Compound & Symmetry & System & lab value & Functional & Result \\
\hline
Ba1 K2 O7 Ta2 & I4/mmm & - & - & MACE-MPA-0 (machine-learned potential) & wavenumber of the lowest-lying optical phonon at the Brillouin zone centre (negative if imaginary) 62.05 cm-1 \\
Zn5S2SeTe2 & R3m & +1.5% uniaxial strain along [1-100] & - & Stillinger-Weber (force field) & wavenumber of the lowest-lying optical phonon at the Brillouin zone centre (negative if imaginary) 42.51 cm-1 \\
N3 Ta4 & I4/mmm & under uniaxial strain of +2.4% in the [001] direction, other dimensions fixed & - & HSE06 & wavenumber of the lowest-lying optical phonon at the Brillouin zone centre (negative if imaginary) 49.31 cm-1 \\
Cd1 Te1 & - & ε_biax = -2% in the (110) plane & unstrained Cd1 Te1 (F-43m): thermal conductivity = 7.5 W/(m K) (300 K) & r2SCAN & wavenumber of the lowest-lying optical phonon at the Brillouin zone centre (negative if imaginary) 140.2 cm-1; directionally averaged lattice thermal conductivity κ_L at 300 K 5.844 W/m·K; average lattice thermal conductivity of the isotopically pure crystal at 300 K 5.991 W/m·K \\